ordered Hf0.5Ti0.5Au4Zn3 [Cmmm, #65], +2.4% uniaxial strain along [100] | r2SCAN | mean atomic volume 16.3 Å3/atom
Sn5Ge10Pb [P3m1], -1% biaxial strain in the (0001) plane | r2SCAN | mean atomic volume 27.2 Å3/atom
SrCu2O2 [I41/amd], +2% biaxial strain in the (100) plane | MACE-MPA-0 (machine-learned potential) | mean atomic volume 15.4 Å3/atom
Mn3Pb [P4mm, #99] | PBEsol | mean atomic volume 14.7 Å3/atom
FeB [P-6m2, #187], +0.75% uniaxial strain along [1-100] | HSE12s | mean atomic volume 7.7 Å3/atom [observed: unstrained FeB (Pnma): volume = 8.23 Å³/atom (300 K, diffraction)]
C4H4N8O2 [P21/c] | r2SCAN+D3(BJ) | mean atomic volume 9.8 Å3/atom [observed: volume = 10.03 Å³/atom (153 K, diffraction)]
Lu4AsTe3 [Cmmm], at 0.5 GPa | PET-OMAD-S (machine-learned potential) | mean atomic volume 25.9 Å3/atom
Ga7As3Bi4 [R3m, #160] | r2SCAN | mean atomic volume 27.9 Å3/atom
AuCd2 [Immm, #71] | PET-OMat-S (machine-learned potential) | mean atomic volume 20.6 Å3/atom
Ga4GeSb2Se [I-42m, #121] | HSE06 | mean atomic volume 26.5 Å3/atom
Mg6MnAs2 [P-62m, #189] | PET-OMat-S (machine-learned potential) | mean atomic volume 19.7 Å3/atom
Cu6Sn [R-3m, #166] | BEEF-vdW | mean atomic volume 13.9 Å3/atom
C3H20N4Se10 [Fmm2, #42] | r2SCAN+D3(BJ) | mean atomic volume 15.4 Å3/atom
C14H4S12 [P-1, #2] | r2SCAN+D3(BJ)-ATM | mean atomic volume 15.4 Å3/atom [observed: volume = 15.67 Å³/atom (292 K, diffraction)]
In2Se [P6_3/mmc, #194] | PBEsol | mean atomic volume 26.8 Å3/atom
MgSc2S4 [R-3m, #166] | rev-vdW-DF2 | mean atomic volume 23.5 Å3/atom [observed: MgSc2S4 (Fd-3m): volume = 21.43 Å³/atom (diffraction)]
YSc2GaN4 [P1], Cm order with 46% unlike pairs | PBEsol (remark: doubtful: it relaxed to a cell whose proportions differ from the given one's by over 8%) | mean atomic volume 11.7 Å3/atom
Sc2Fe2CSn2 [C2/m, #12], spins ferromagnetic | r2SCAN | mean atomic volume 17.2 Å3/atom
Fe3CoPt2Ni2 [Pmmm, #47] | EAM (force field) | mean atomic volume 11.7 Å3/atom
RuTi2O6 [P312, #149], -0.75% biaxial strain in the (0001) plane | PET-OMat-S (machine-learned potential) | mean atomic volume 10.5 Å3/atom
ordered Pd5Se0.5S3.5 [P1, #1] | r2SCAN | mean atomic volume 17.1 Å3/atom
Ba2Ag3Se2S2 [I4/mmm, #139] | PBEsol | mean atomic volume 24.1 Å3/atom
ZrAuGa [P-6m2, #187] | LDA | mean atomic volume 17.7 Å3/atom
SnCl3F3Si [C2/m, #12] | SevenNet-l3i5+D3(BJ) (machine-learned potential) | mean atomic volume 24.4 Å3/atom
Hf2Zr4CoSn2 [Amm2, #38] | r2SCAN | mean atomic volume 21.1 Å3/atom
Pb5SO8 [P2_1/c, #14] | PBEsol | mean atomic volume 17.7 Å3/atom [observed: volume = 17.52 Å³/atom (diffraction)]
Ba2CuO3 [Immm, #71], +1.2% biaxial strain in the (001) plane | LDA | mean atomic volume 16.5 Å3/atom
Ca3ScNSb2 [Immm], +1% uniaxial strain along [010] | PBEsol | mean atomic volume 23.8 Å3/atom
Sn2ZnS2Se [Cmc2_1, #36] | r2SCAN | mean atomic volume 28.2 Å3/atom
Co2MnAl4 [I4mm, #107] | MACE-MPA-0 (machine-learned potential) (remark: not the ground state; doubtful: it relaxed to a cell whose proportions differ from the given one's by over 8%) | mean atomic volume 13.3 Å3/atom
Ca2PdIrIn [Pnma] | PET-OMat-S (machine-learned potential) | mean atomic volume 22.9 Å3/atom
AgCuAu2Sn2 [Immm, #71] | PET-OMat-S (machine-learned potential) | mean atomic volume 19.8 Å3/atom